With vdW-DF, we obtain for epsilon-Ti2N (P42/mnm) a density of states within about 0.4 eV of the Fermi level of 0.512 states/eV per atom. Calculations on cubic Cl₆CsPdRb (F4̄3m) with DFT-PBEsol yield a static permittivity of 6. Calculations on Bi substituting for Mg (site 2 of 2) in tetragonal Mg₂N₄SiSn (I4̄) (1 in 8) with DFT-PBE yield a substitution energy of 5.2 eV. Calculations on neutral Ga on the Co site in Heusler Co₂GaMn (Fm3̄m) (32-atom cell) with DFT-PBEsol yield a density of states within about 0.4 eV of the Fermi level of 0.679 states/eV per atom, a spin polarisation near the Fermi level of 45.04 % and a largest spin moment on one atom of 2.607 μB. With PBE0@PBE, we obtain for the (100) surface of HfO2 (P42/nmc) (3.5 Å film) a theoretical smallest direct gap of 6.439 eV. When bulk HfO2 (monoclinic, P21/c) is measured, the smallest direct gap is 5.61 eV (powder, 300 K, diffuse reflectance). Calculations on a two-dimensional crystal of 1T-HfSe₂ (P3̄m1) (4 layers) with PBE+D3(BJ) yield an ionization potential of 5.4 eV. With DFT-PBE, we obtain for the (100) facet of tetragonal CoHfNiSi₂ (I4̄m2) (7.4 Å film) a density of states within about 0.2 eV of the Fermi level of 0.729 states/eV per atom. Calculations on tetragonal Ge₂PbSi (P4̄m2) with PET-OMat-S (machine-learned potential) yield a volume of 27 Å³ per atom. Calculations on cubic Pb₄SSe₃ (Pm3̄m) with DFT-PBE yield a shear modulus (Hill average) of 27.21 GPa, a Young's modulus (Hill average) of 68.62 GPa, an energy of mixing from PbS and PbSe in the Fm-3m structure of 9.247 meV/atom, a Poisson's ratio (Hill average) of 0.261, a longitudinal speed of sound in a polycrystal of 3.296 km/s and a transverse speed of sound in a polycrystal of 1.874 km/s. Calculations on the (100) facet of tetragonal O₄TiZr (I4̄m2) (7.8 Å film) with DFT-PBEsol yield an electron affinity of 3.9 eV. Calculations on Na substituting for Ca (5-fold site) in Ca4AlBi (P4mm) (1 in 16) with DFT-PBE yield a substitution energy of 0.5 eV. With LAK, we obtain for neutral Zr on the Mo site in hexagonal MoN₂Zr (P6̄m2) (36-atom cell, from the pure elements) (remark: doubtful: it includes the strain energy of another functional's geometry) a defect formation energy of -2.4 eV. Calculations on the (100) facet of tetragonal InN₄Sc₂Y (I4/mmm) (9.3 Å film) with DFT-PBEsol yield a surface energy of 1.0 J/m². Calculations on the (010) surface of HfWO4 (Pmmm) (3.4 Å film) with DFT-PBE (remark: doubtful: it includes the strain energy of another functional's geometry) yield a surface energy of 1.2 J/m². Calculations on the (110) facet of tetragonal AsNb (I4₁md) (6.1 Å film) with DFT (LDA) yield a work function of 4.1 eV. With DFT-PBE, we obtain for Ti3Hf2C2N3 (R3m) a density of states within about 0.4 eV of the Fermi level of 0.303 states/eV per atom. Calculations on the (110) facet of B2 CoFe (Pm3̄m) (12.1 Å film) with SevenNet-0 (machine-learned potential) yield a surface energy of 2.0 J/m². With DFT-PBEsol, we obtain for the (110) facet of cubic InN (3.5 Å film) a mean distance to the nearest neighbour of 2.049 Å, a distance between the film's outermost nuclei of 1.823 Å and a shortest distance between two atoms of 2.049 Å. With DFT-r2SCAN, we obtain for a thin (110)-oriented layer of AgAl₂Cu (about 8 Å thick, with Au for the outermost Ag) (remark: doubtful) a density of states within about 0.2 eV of the Fermi level of 0.331 states/eV per atom. Calculations on orthorhombic Al₃As₂GaN₂ (Cmm2) with DFT-PBE yield a density of states within about 0.4 eV of the Fermi level of 0.157 states/eV per atom. Calculations on Sb substituting for Ge in GeSi11 (P3m1) (1 in 4) with DFT-PBEsol yield a lattice constant a of 3.862 Å, a lattice constant c of 19.04 Å, a mean distance from the doped site to its 4 nearest neighbours of 2.554 Å and a change in volume per atom of 0.786 %. With SevenNet-l3i5 (machine-learned potential), we obtain for tetragonal CeGeNi₂Si (I4mm) an energy of formation of -0.7 eV per atom. Calculations on triclinic AgAuK₂O₄ (P1̄) with SevenNet-l3i5+D3(BJ) (machine-learned potential) yield a volume of 16 Å³ per atom. Calculations on a sheet of IrBr3 (C2/m) (2 layers) with r2SCAN+rVV10 yield an ionization potential of 6.0 eV.